formula	symmetry	system	theory	remark	result	measured
K2P3	Fddd	Sr substituting for K (8-fold site), 1 in 16	WC	doubtful: it includes the strain energy of another functional's geometry	substitution energy E_sub -0.40 eV	-
ordered Ta0.75Nb0.25Ir2	P1, no. 1	-	PET-OMat-S (machine-learned potential)	-	volume 15.6 A^3/atom	-
Mg3Pt4Zn	I4/mmm	neutral Mg-on-Zn antisite, 32-atom cell	r2SCAN	-	avg. 1NN radial relaxation around the defect (+ outward, − inward) 0.025 angstrom; largest atomic shift in the host crystal 0.029 angstrom	-
(010) K2AuCoO4 surface	Amm2, no. 38	4.4 Å film	HSE06	-	calculated bandgap energy 3.82 eV	-
PdAu3Sn6	P21/c	-	PBEsol	-	heat of formation -0.24 eV atom⁻¹	-
AgInSn2	P4/mmm, no. 123	Cd_Ag defect, 1 in 9	r2SCAN+SOC	doubtful	electronic density of states near the Fermi level (within about 0.4 eV) 0.373 states/eV per atom	-
Ca3Mg7In4	P-1, no. 2	neutral H_i defect, 28-atom cell	r2SCAN	-	electronic density of states near the Fermi level (within about 0.4 eV) 0.411 states/eV per atom	-
Sn2GeTe3Se	Cm, no. 8	-	r2SCAN	-	bulk modulus B 36 GPa	-
(100) Y5SiSe4 surface	I4/m, no. 87	13.6 Å film	HSE06	-	calculated bandgap energy 0.00 eV	-
famatinite Cu3SbS4	I-42m	Bi substituting for S, 1 in 16	LDA	-	electronic density of states near the Fermi level (within about 0.4 eV) 0.358 states/eV per atom	-
HfNbNiGe2	C2/m, no. 12	Cu_Ni defect, 1 in 6	r2SCAN+rVV10	-	electronic density of states near the Fermi level (within about 0.4 eV) 0.448 states/eV per atom	-
PtGaS	P21	-	r2SCAN	doubtful	average electron effective mass 0.54 m_0	-
HfRh3B	Pm-3m	neutral B vacancy, 35-atom cell	PBEsol	doubtful	total magnetization of the cell 0.147 Bohr magnetons; maximum local spin moment 0.009 Bohr magnetons	-
La3Al4Sn2	C2/m, no. 12	-	SevenNet-0 (machine-learned potential)	-	θD from elastic constants 216.6 K	-
Hf5SSe8Te	Cm, no. 8	ultrathin sheet, 1 layer	vdW-DF-cx	-	E_vac − E_CBM 5.01 eV	-
Ni7In3	C2/m, no. 12	-	PBEsol	without LO-TO splitting	ω_max(Γ) 261 cm^-1	-
D024 TiPd3	P63/mmc	Hf substituting for Ti (site 1 of 2), 1 in 12	HSE06	-	electronic density of states near the Fermi level (within about 0.4 eV) 0.264 states/eV per atom	-
Li3Nb2VCo3Al3	Cc, no. 9	-	PET-OMat-S (machine-learned potential)	-	heat of formation -0.17 eV atom⁻¹	-
Cd2HgSe3	P21	-	HSE06	-	calculated largest energy gap near the Fermi level 0.953 eV; calculated energy gap between occupied and unoccupied states 0.953 eV	-
ordered PtS1.5Se0.5	Pm, no. 6	-	LDA	-	calculated largest energy gap near the Fermi level 0.229 eV; calculated energy gap between occupied and unoccupied states 0.229 eV	-
Ni2SnS4	Fd-3m	-	PBEsol	-	calculated bandgap energy 0.00 eV	-
Sc4Ni3Sn	C2/m	-	PBEsol	-	electronic density of states near the Fermi level (within about 0.4 eV) 0.701 states/eV per atom	-
VSnPt2Se8	C2/m	sheet, 1 layer	r2SCAN+rVV10	-	net magnetization 0.09 μ_B/atom	-
β-MgMoO4	C2/m	Pt substituting for Mg (site 1 of 2), 1 in 8	HSE06	-	calculated largest energy gap near the Fermi level 2.617 eV; calculated energy gap between occupied and unoccupied states 2.617 eV; total magnetization of the cell 2 Bohr magnetons; maximum local spin moment 1.324 Bohr magnetons	undoped MgMoO4 (C2/m): band gap = 4.97 eV (single crystal, optical absorption edge)